crystal & space group & functional & remark & calculated band gap [eV] & observed \\
\hline
LaGe$_{5}$ (lanthanum germanide) & Immm, no. 71 & r2SCAN meta-GGA & - & 0.0 & band gap 0 eV (a metal, no gap) \\
Cs$_{3}$KIn$_{2}$Cl$_{6}$ (cesium potassium indium chloride) & C2/m, no. 12 & HSE06 hybrid DFT & - & 3.9 & - \\
RbTa$_{3}$O$_{6}$(TeO$_{3}$)$_{2}$ & Pbcm, no. 57 & HSE06 hybrid DFT & - & 4.4 & - \\
PbSbS2Cl & P21/m & HSE06 hybrid DFT & - & 2.0 & - \\
Sr2SbI & R-3m & HSE06 hybrid DFT & - & 1.7 & - \\
CoAuSn4 & P4/mmm & r2SCAN meta-GGA & - & 0.0 & - \\
RbSm$_{2}$Ag$_{3}$Se$_{5}$ (rubidium samarium silver selenide) & Cmcm, no. 63 & HSE06 hybrid DFT & 4f levels left out & 2.0 & - \\
La5Ge3 & I4/mcm & r2SCAN meta-GGA & - & 0.0 & La5Ge3 (P63/mcm): band gap 0 eV (metallic, no gap) \\
ThTcCl (thorium technetium chloride) & R$\bar{3}$m, no. 166 & HSE06 hybrid DFT & - & 0.0 & - \\
Na$_{3}$Sr$_{2}$UO$_{6}$ (sodium strontium uranium oxide) & C2/m, no. 12 & HSE06 hybrid DFT & - & 4.0 & - \\
Sr$_{6}$MgRu$_{2}$O$_{12}$ (strontium magnesium ruthenium oxide) & C2/m, no. 12 & HSE06 hybrid DFT & - & 2.6 & - \\
Na$_{2}$MnGaF$_{8}$ (sodium manganese gallium fluoride) & Cmmm, no. 65 & HSE06 hybrid DFT & - & 4.1 & - \\